Band gap: theory against experiment

Li2In2GeS6 (Cc)
- calculated, DD-r2SCANH with spin-orbit coupling: 3.72 eV
- calculated, r²SCAN: 2.48 eV
- calculated, HSE06: 3.17 eV
- calculated, LDA: 1.78 eV
- calculated, PBE: 2.02 eV
- calculated, PBEsol: 1.91 eV
- calculated, TASK, on the r2SCAN structure: 3.24 eV
- calculated, PBE0: 3.87 eV
- measured: 3.45 eV

UBi2 (P4/nmm)
- calculated, HSE06: 0.00 eV
- calculated, r2SCAN+rVV10: 0.00 eV
- calculated, r²SCAN: 0.00 eV
- measured: 0 eV (a metal, no gap)

ThCr2Si2-type BaNi2As2
- calculated, PW91: 0.00 eV
- calculated, LDA: 0.00 eV
- calculated, PBE: 0.00 eV
- calculated, AM05: 0.00 eV
- calculated, PBEsol: 0.00 eV
- calculated, mBEEF: 0.00 eV
- calculated, HSE06: 0.00 eV
- calculated, r²SCAN: 0.00 eV
- measured: 0 eV (metallic, no gap)

UPtGa5 (P4/mmm)
- calculated, MS0: 0.00 eV
- calculated, r²SCAN: 0.00 eV
- calculated, HSEsol: 0.00 eV
- calculated, LDA: 0.00 eV
- calculated, WC: 0.00 eV
- measured: 0 eV (a metal, no gap)

LiCu3TiS4 (P-43m)
- calculated, optB86b-vdW: 1.54 eV
- calculated, PBE0: 3.33 eV
- calculated, PBEsol: 1.54 eV
- calculated, DD-RSH-CAM with spin-orbit coupling, on the r2SCAN structure: 3.23 eV
- calculated, r²SCAN: 1.72 eV
- calculated, PBE: 1.54 eV
- calculated, LAK: 1.76 eV
- calculated, HSE06: 2.58 eV
- measured: 2.23 eV (powder, diffuse reflectance)

rock-salt SrS (Fm-3m)
- calculated, GW (G0W0 from r2SCAN): 4.38 eV
- calculated, G0W0 from HSE06, on the r2SCAN+rVV10 structure: 4.56 eV
- calculated, PBEsol: 2.29 eV
- calculated, BLYP: 2.69 eV
- calculated, LDA: 2.21 eV
- calculated, PBE0: 4.15 eV
- calculated, r²SCAN: 2.90 eV
- calculated, GW (G0W0 from LDA): 4.11 eV
- measured: 4.1 eV

BaCu3GaS4 (P3221)
- calculated, HSE06: 2.36 eV
- calculated, r²SCAN: 1.48 eV
- measured: 2.2 eV (UV-vis diffuse reflectance)

La2Os2I (P63/mmc)
- calculated, PBE: 0.00 eV
- calculated, r²SCAN: 0.00 eV
- calculated, r2SCAN+rVV10: 0.00 eV
- measured: 0 eV (a metal, no gap)

Tl2CdGeSe4 (I-42m)
- calculated, PBEsol: 0.42 eV
- calculated, LDA: 0.22 eV
- calculated, DD-r2SCANH with spin-orbit coupling: 1.21 eV
- calculated, HSE06: 1.12 eV
- calculated, r2SCAN+rVV10: 0.92 eV
- calculated, rev-vdW-DF2: 0.61 eV
- calculated, r²SCAN: 1.04 eV
- calculated, rMS-RPBEl: 1.00 eV
- measured: 1.52 eV (polycrystal, 300 K, optical absorption)
- measured: 1.71 eV (tetragonal)

Nb5Pt3O (P63/mcm)
- calculated, r²SCAN: 0.00 eV
- measured: 0 eV (a metal, no gap)

Na6ZnSe4 (P63mc)
- calculated, r2SCAN+D3(BJ): 2.30 eV
- calculated, LDA: 1.52 eV
- calculated, HSE06@PBE: 2.61 eV
- calculated, PBE: 1.73 eV
- calculated, PBEsol: 1.61 eV
- calculated, r²SCAN: 2.31 eV
- calculated, r2SCAN+rVV10: 2.21 eV
- measured: 3.0 eV (powder, diffuse reflectance)

CsCuBr3 (C2221)
- calculated, HSE06: 1.80 eV
- calculated, rSCAN: 0.29 eV
- calculated, r²SCAN: 0.34 eV
- calculated, r2SCAN+rVV10: 0.51 eV
- calculated, PBEsol: 0.25 eV
- calculated, PBE: 0.27 eV
- calculated, r2SCAN+U+rVV10: 0.76 eV
- calculated, PBE0: 1.24 eV
- measured: 1.8 eV (orthorhombic, face-sharing octahedral dimers, powder, 300 K, diffuse reflectance UV-Vis)

SrNb2O6 (P21/c)
- calculated, HSE06: 4.53 eV
- calculated, G0W0 with spin-orbit coupling: 5.00 eV
- calculated, DD-r2SCANH with spin-orbit coupling: 5.28 eV
- calculated, r2SCANh: 4.39 eV
- calculated, r²SCAN: 3.53 eV
- calculated, GW (G0W0 from r2SCAN): 4.87 eV
- measured: 4.18 eV (powder, UV-vis diffuse reflectance absorption edge)

Ag2Zr(SeO3)2F2 (Cmce)
- calculated, r²SCAN: 2.54 eV
- calculated, HSE06: 3.75 eV
- measured: 3.12 eV (powder, 295 K, diffuse reflectance)

hydrophilite (CaCl2)
- calculated, PBE: 5.37 eV
- calculated, GW (G0W0 from LDA): 8.35 eV
- calculated, GW (G0W0 from PBEsol): 8.43 eV
- calculated, PBEsol: 5.38 eV
- calculated, GW (G0W0 from PBE): 8.57 eV
- calculated, HSE06: 7.03 eV
- calculated, PBE0: 7.76 eV
- calculated, LDA: 5.17 eV
- measured: 10.5 eV (single crystal, XPS and quantum yield)

δ-Er2S3
- calculated, r2SCAN+U, with Er³⁺ and U = 5 eV, on the r2SCAN structure: 1.69 eV
- measured: 2.58 eV (monoclinic, single crystal)